r2SCAN gives Rh4Mg2BaGe2 (P4/mmm) a density of 7.52 g cm⁻³, a cohesive energy (E_coh) of 4.52 eV per atom and a density of states at the Fermi level of 0.33 per eV per atom. PBE predicts that Sn3Fe5 (Cmcm) has a magnetic moment per atom of 1.39 μB/atom. an optimally tuned hybrid (PBE-based) predicts that beta-VAg3O4 has a tuned fraction of short-range exact exchange of 35.4 % and a mean-square spread of the Wannier orbital chosen for optimal tuning of 3.16 Å². r2SCAN gives MnNaO2 (I-42d) a magnetic moment per atom of 0.00 μB/atom. r2SCAN+rVV10 predicts that NbSBr (F-43m) (no spin) has a volume per atom of 22.1 Å^3/atom. PBEsol predicts that OsO2 (P21/c) has a magnetic moment per atom of 0.00 μB/atom. HSE06 gives HgTl4Se3 (Ibam) a calculated VBM–CBM gap of 0.55 eV. PBE gives Ti2Mg3B10 (P6/mmm) a shear modulus G of 144 GPa and a Young's modulus E of 340 GPa. r2SCAN gives VSc2MnO6 (R3) a ΔEf of -3.09 eV per atom. r2SCAN+U predicts that Al2TiVO6 (P1) has a site magnetic moment (max.) of 1.57 μB, a volume magnetization μ0M of 0.37 T and a ferromagnetic stabilization energy relative to the lowest competing magnetic order of 3 meV per magnetic atom. r2SCAN gives Ta2WN2 (I4/mmm) a ΔEf of -0.95 eV per atom. HSE06 predicts that ordered Ca3W0.5Mo0.5O6 (R3) has a calculated VBM–CBM gap of 4.23 eV. r2SCAN+rVV10 gives VTl2KO4 (P21/m) a magnetic moment per atom of 0.00 μB/atom. In the lab, SrCO3 (Pnma) shows a density of 3.7 g/cm³ (strontianite, 298 K). r2SCAN gives strontianite (SrCO3) (Pnma) a density of 3.80 g cm⁻³, a decomposition energy (negative if stable) of -455 meV atom⁻¹ and a cohesive energy (E_coh) of 6.05 eV per atom. r2SCAN+U predicts that Mn2Cu3Na3O10 (Cm) has a ΔEf of -1.45 eV per atom. r2SCAN+rVV10 predicts that Ag5TlSe3 (P4/mbm) has a magnetic moment per atom of 0.00 μB/atom. r2SCAN gives ReMnLi2O6 (R3) a site magnetic moment (max.) of 3.66 μB, a volume magnetization μ0M of 0.12 T and a ferromagnetic stabilization energy relative to the lowest competing magnetic order of -15 meV per magnetic atom. r2SCAN gives Sr2NiNbO6 (P4/m) (remark: the magnetic order is undecided) a magnetic moment per atom of 0.00 μB/atom. r2SCAN+rVV10 predicts that PbTl6I10 (P-31c) has a ΔEf of -0.67 eV per atom. PBE predicts that Pd5La (P6/mmm) has a ΔEf of -0.57 eV per atom. r2SCAN+rVV10 predicts that MgRb4I6 (Im-3m) has a density of 3.51 g cm⁻³, a decomposition energy (negative if stable) of 56 meV atom⁻¹ and a cohesive energy (E_coh) of 2.79 eV per atom. PBEsol predicts that Ba4SrTl2Bi (I4/mcm) has a ΔEf of -0.56 eV per atom. r2SCAN+U gives MgCoO2 (C2/c) a site magnetic moment (max.) of 2.60 μB, a volume magnetization μ0M of 0.00 T and a ferromagnetic stabilization energy relative to the lowest competing magnetic order of -33.3 meV per magnetic atom. r2SCAN gives Fe3MnAs4 (P21/m) a density of 7.37 g cm⁻³, a decomposition energy (negative if stable) of 41 meV atom⁻¹, a cohesive energy (E_coh) of 3.74 eV per atom and a density of states at the Fermi level of 0.43 per eV per atom. In experiments on MnO (Fm-3m), the volume is 11.02 Å³/atom (diffraction). r2SCAN+U predicts that MnO (Iba2) has a volume per atom of 13.9 Å^3/atom. r2SCAN gives GdBO3 (P21/c) a calculated lowest direct bandgap of 4.69 eV. r2SCAN gives LuZnSn (P63/mmc) a shear modulus G of 47 GPa and a Young's modulus E of 116 GPa. r2SCAN gives Os2HfSc (Fm-3m) a density of 15.02 g cm⁻³, a cohesive energy (E_coh) of 7.27 eV per atom and a density of states at the Fermi level of 0.58 per eV per atom. G₀W₀@r2SCAN predicts that Ruddlesden-Popper MnSr2O4 (start: r²SCAN) has a r2SCAN+G0W0 band gap of 2.57 eV, a smallest same-spin direct gap from G0W0 on top of r²SCAN of 2.58 eV, a spin splitting of the conduction band edge (r2SCAN+G0W0) of 0.00 eV and a valence band edge spin splitting (G0W0 on r2SCAN) of 0.00 eV. r2SCAN predicts that Pt5ZrHf2Sc2 (Cmcm) has a decomposition energy (negative if stable) of 17 meV atom⁻¹ and a density of states at the Fermi level of 0.60 per eV per atom. r2SCAN+rVV10 gives LaOI2 (C2/m) a ΔEf of -2.29 eV per atom. In the lab, CoSb3 (Im-3) shows a formation enthalpy of -66 kJ/mol (298 K, thermochemical tables). PBE predicts that skutterudite CoSb3 has a ΔEf of -0.18 eV per atom.